Calculated properties

When NaCl-type SnSe is calculated with LDA, the Hill-averaged shear modulus GH is 35.89 GPa, the E_VRH is 89.70 GPa, the Poisson's ratio (Voigt–Reuss–Hill average) is 0.249, the isotropic aggregate VP is 4.099 km/s, the transverse elastic wave velocity in the polycrystal is 2.368 km/s and the Debye characteristic temperature from elastic data is 265.4 K. Measurements on SnSe (Pnma) find a shear modulus of 9.7 GPa (ultrasonic pulse echo), a Poisson's ratio of 0.37 (ultrasonic pulse echo) and a transverse speed of sound of 1250 m/s (ultrasonic pulse echo). Measurements on SnSe (orthorhombic, Pnma) find a Debye temperature of 210 K (80 K). Measurements on SnSe (α, Pnma) find a Young's modulus of 39 GPa and a longitudinal speed of sound of 2717 m/s.
When Co3Fe in Pm-3m, #221 is calculated with PET-OMat-S (machine-learned potential), the Hill-averaged shear modulus GH is 76.10 GPa, the E_VRH is 200.5 GPa, the stiffness matrix element C11 is 234.8 GPa, the stiffness matrix element C12 is 156.7 GPa, the stiffness matrix element C44 is 118.7 GPa and the Poisson's ratio (Voigt–Reuss–Hill average) is 0.317.
We ran MACE-MPA-0 (machine-learned potential) on MnZnAl4Te8 in C2 and found that its Hill-averaged shear modulus GH is 17.99 GPa and its E_VRH is 45.93 GPa.
We ran SevenNet-0 (machine-learned potential) on Cr2TaTiC2 in P4mm, #99 and found that its Hill-averaged shear modulus GH is 80.37 GPa, its E_VRH is 219.4 GPa, its stiffness matrix element C11 is 341.6 GPa, its stiffness matrix element C12 is 259.0 GPa, its stiffness matrix element C13 is 198.5 GPa and its stiffness matrix element C33 is 440.2 GPa.
When Au3Ag3Sn2 in Pmm2 is calculated with MACE-MPA-0 (machine-learned potential), the Hill-averaged shear modulus GH is 12.84 GPa and the E_VRH is 36.46 GPa.
We ran rev-vdW-DF2 on Pb3La in Pm-3m, #221 (on the lattice of LaSn3) and found that its Hill-averaged shear modulus GH is 24.52 GPa, its E_VRH is 65.46 GPa, its stiffness matrix element C11 is 85.02 GPa, its stiffness matrix element C12 is 56.43 GPa, its stiffness matrix element C44 is 35.20 GPa and its Poisson's ratio (Voigt–Reuss–Hill average) is 0.335.
When AlRh2Ti in P4/mmm, #123 is calculated with MACE-MPA-0 (machine-learned potential) (remark: doubtful: the cell is unstable against strain in DFT), the Hill-averaged shear modulus GH is 47.70 GPa, the E_VRH is 132.2 GPa, the stiffness matrix element C11 is 279.2 GPa, the stiffness matrix element C12 is 123.8 GPa, the stiffness matrix element C13 is 179.6 GPa and the stiffness matrix element C33 is 208.2 GPa.
When CdBi2 in I4122 is calculated with PET-MAD-S 1.6 (machine-learned potential), the Hill-averaged shear modulus GH is 10.79 GPa, the E_VRH is 28.51 GPa, the stiffness matrix element C11 is 30.57 GPa, the stiffness matrix element C12 is 23.15 GPa, the stiffness matrix element C13 is 22.55 GPa and the stiffness matrix element C33 is 45.91 GPa.
When In6AlP4As3 in R3m is calculated with GFN1-xTB (tight binding), the Hill-averaged shear modulus GH is 19.52 GPa, the E_VRH is 52.90 GPa, the stiffness matrix element C11 is 89.73 GPa, the stiffness matrix element C12 is 46.72 GPa, the stiffness matrix element C13 is 42.83 GPa and the stiffness matrix element C33 is 104.8 GPa.
We ran PET-OMat-S (machine-learned potential) on NbN in Fm-3m and found that its Hill-averaged shear modulus GH is 69.31 GPa, its E_VRH is 191.5 GPa, its stiffness matrix element C11 is 546.9 GPa, its stiffness matrix element C12 is 130.0 GPa, its stiffness matrix element C44 is 25.82 GPa and its Poisson's ratio (Voigt–Reuss–Hill average) is 0.381. Experiment gives NbN (Fm-3m) a shear modulus of 165 GPa (Voigt average of elastic constants measured by neutron scattering), a Young's modulus of 360 GPa (cubic, 298 K), a C11 of 608 GPa (295 K, neutron scattering), a C12 of 134 GPa (295 K, neutron scattering), a C44 of 117 GPa (295 K, neutron scattering) and a Poisson's ratio of 0.26 (sound velocity).
We ran MACE-MPA-0 (machine-learned potential) on ZrHfGe2O8 in Pmmm, #47 and found that its Hill-averaged shear modulus GH is 93.30 GPa and its E_VRH is 240.4 GPa.
We ran PET-OMat-S (machine-learned potential) on MgCaAsI in Pmm2, #25 and found that its Hill-averaged shear modulus GH is 4.98 GPa, its E_VRH is 13.93 GPa, its Poisson's ratio (Voigt–Reuss–Hill average) is 0.398, its isotropic aggregate VP is 3.156 km/s, its transverse elastic wave velocity in the polycrystal is 1.298 km/s and its Debye characteristic temperature from elastic data is 130.8 K.
We ran GGA-PBE on CoMnV2P2 in R3m, #160 and found that its Hill-averaged shear modulus GH is 101.9 GPa, its E_VRH is 262.3 GPa, its stiffness matrix element C11 is 347.0 GPa, its stiffness matrix element C12 is 138.3 GPa, its stiffness matrix element C13 is 129.0 GPa and its stiffness matrix element C33 is 358.5 GPa.
When InSc4N5 in R-3m, #166 is calculated with PET-MAD-S 1.6 (machine-learned potential), the Hill-averaged shear modulus GH is 143.7 GPa, the E_VRH is 346.8 GPa, the stiffness matrix element C11 is 408.3 GPa, the stiffness matrix element C12 is 97.17 GPa, the stiffness matrix element C13 is 87.96 GPa and the stiffness matrix element C33 is 408.3 GPa.
We ran PET-OMAD-S (machine-learned potential) on Al7CuW2Ta in Cm, #8 and found that its Hill-averaged shear modulus GH is 90.19 GPa and its E_VRH is 224.9 GPa.
We ran PET-OMat-S+D3(BJ) (machine-learned potential) on ScGaCl6 in R3, #146 and found that its Hill-averaged shear modulus GH is 8.74 GPa, its E_VRH is 22.39 GPa, its stiffness matrix element C11 is 46.81 GPa, its stiffness matrix element C12 is 18.80 GPa, its stiffness matrix element C13 is 4.07 GPa and its stiffness matrix element C33 is 22.05 GPa.
When SnZrBa2O6 in P4/mmm, #123 is calculated with MACE-MPA-0 (machine-learned potential), the Hill-averaged shear modulus GH is 82.25 GPa, the E_VRH is 206.5 GPa, the stiffness matrix element C11 is 259.4 GPa, the stiffness matrix element C12 is 78.09 GPa, the stiffness matrix element C13 is 80.84 GPa and the stiffness matrix element C33 is 267.4 GPa.
We ran GGA-PBEsol on Pb3SSe2 in Immm, #71 and found that its Hill-averaged shear modulus GH is 30.86 GPa, its E_VRH is 78.14 GPa, its Poisson's ratio (Voigt–Reuss–Hill average) is 0.266, its isotropic aggregate VP is 3.443 km/s and its transverse elastic wave velocity in the polycrystal is 1.944 km/s.
When SnSi13 in R3, #146 (on the lattice of GeSi13) is calculated with GGA-PBEsol, the Hill-averaged shear modulus GH is 57.96 GPa, the E_VRH is 145.9 GPa, the stiffness matrix element C11 is 185.5 GPa, the stiffness matrix element C12 is 62.73 GPa and the stiffness matrix element C13 is 54.13 GPa.
When Al4Rh in R-3m, #166 is calculated with MACE-MPA-0 (machine-learned potential), the Hill-averaged shear modulus GH is 39.71 GPa, the E_VRH is 104.3 GPa, the stiffness matrix element C11 is 146.3 GPa, the stiffness matrix element C12 is 64.41 GPa, the stiffness matrix element C13 is 63.34 GPa and the stiffness matrix element C33 is 163.3 GPa.
We ran MACE-MPA-0 (machine-learned potential) on V2SrAs2 in P-3m1, #164 and found that its Hill-averaged shear modulus GH is 14.73 GPa, its E_VRH is 40.93 GPa, its stiffness matrix element C11 is 89.24 GPa, its stiffness matrix element C12 is 42.93 GPa, its stiffness matrix element C13 is 44.19 GPa and its stiffness matrix element C33 is 120.8 GPa.
When Nb2TaTiN4 in R-3m, #166 is calculated with MACE-MPA-0 (machine-learned potential), the Hill-averaged shear modulus GH is 111.7 GPa, the E_VRH is 299.7 GPa, the stiffness matrix element C11 is 464.1 GPa, the stiffness matrix element C12 is 209.1 GPa, the stiffness matrix element C13 is 265.1 GPa and the stiffness matrix element C33 is 423.5 GPa.
We ran PET-OMat-S (machine-learned potential) on MoWN2 in P3m1, #156 and found that its Hill-averaged shear modulus GH is 205.7 GPa, its E_VRH is 520.0 GPa, its stiffness matrix element C11 is 618.3 GPa, its stiffness matrix element C12 is 250.6 GPa, its stiffness matrix element C13 is 209.1 GPa and its stiffness matrix element C33 is 734.8 GPa.
We ran PET-OMat-S (machine-learned potential) on WGeSi in I4mm, #107 and found that its Hill-averaged shear modulus GH is 138.8 GPa, its E_VRH is 334.6 GPa, its stiffness matrix element C11 is 327.5 GPa, its stiffness matrix element C12 is 137.6 GPa, its stiffness matrix element C13 is 91.77 GPa and its stiffness matrix element C33 is 408.4 GPa.
When Ta2Nb3N5 in P-6m2 is calculated with SevenNet-l3i5 (machine-learned potential), the Hill-averaged shear modulus GH is 188.7 GPa, the E_VRH is 477.0 GPa, the stiffness matrix element C11 is 556.1 GPa, the stiffness matrix element C12 is 248.8 GPa, the stiffness matrix element C13 is 152.5 GPa and the stiffness matrix element C33 is 828.5 GPa.
When Ga2S3 in P-3m1, #164 is calculated with PET-OMat-S+D3(BJ) (machine-learned potential), the Hill-averaged shear modulus GH is 32.33 GPa, the E_VRH is 80.89 GPa, the stiffness matrix element C11 is 153.4 GPa, the stiffness matrix element C12 is 50.60 GPa, the stiffness matrix element C13 is 21.17 GPa and the stiffness matrix element C33 is 59.00 GPa.
We ran MACE-MPA-0 (machine-learned potential) on GaCu2ScO4 in P-3m1, #164 and found that its Hill-averaged shear modulus GH is 45.51 GPa, its E_VRH is 122.3 GPa, its stiffness matrix element C11 is 184.9 GPa, its stiffness matrix element C12 is 76.52 GPa, its stiffness matrix element C13 is 89.39 GPa and its stiffness matrix element C33 is 347.1 GPa.
When NbTiN2 in P-6m2, #187 is calculated with PET-OMAD-S (machine-learned potential), the Hill-averaged shear modulus GH is 145.9 GPa, the E_VRH is 371.3 GPa, the stiffness matrix element C11 is 491.9 GPa, the stiffness matrix element C12 is 168.6 GPa, the stiffness matrix element C13 is 154.7 GPa and the stiffness matrix element C33 is 504.6 GPa.
We ran Stillinger-Weber (force field) on Cd2Zn3S3Se2 in R3m and found that its Hill-averaged shear modulus GH is 33.21 GPa, its E_VRH is 86.59 GPa, its stiffness matrix element C11 is 123.4 GPa, its stiffness matrix element C12 is 50.52 GPa, its stiffness matrix element C13 is 47.71 GPa and its stiffness matrix element C33 is 122.9 GPa.
We ran Stillinger-Weber (force field) on ZnHgCd2Te4 in P3m1, #156 (P3m1 order with 30% unlike pairs) and found that its Hill-averaged shear modulus GH is 18.58 GPa, its E_VRH is 49.09 GPa, its stiffness matrix element C11 is 75.09 GPa, its stiffness matrix element C12 is 34.76 GPa, its stiffness matrix element C13 is 30.07 GPa and its stiffness matrix element C33 is 71.47 GPa.
When PbMgSSe in R3m is calculated with SevenNet-l3i5 (machine-learned potential), the Hill-averaged shear modulus GH is 26.29 GPa, the E_VRH is 67.74 GPa, the stiffness matrix element C11 is 85.18 GPa, the stiffness matrix element C12 is 37.78 GPa, the stiffness matrix element C13 is 36.65 GPa and the stiffness matrix element C33 is 87.84 GPa.
We ran SevenNet-l3i5 (machine-learned potential) on chalcopyrite MgSiP2 and found that its Hill-averaged shear modulus GH is 28.81 GPa, its E_VRH is 75.93 GPa, its stiffness matrix element C11 is 103.3 GPa, its stiffness matrix element C12 is 53.95 GPa, its stiffness matrix element C13 is 58.27 GPa and its stiffness matrix element C33 is 81.21 GPa.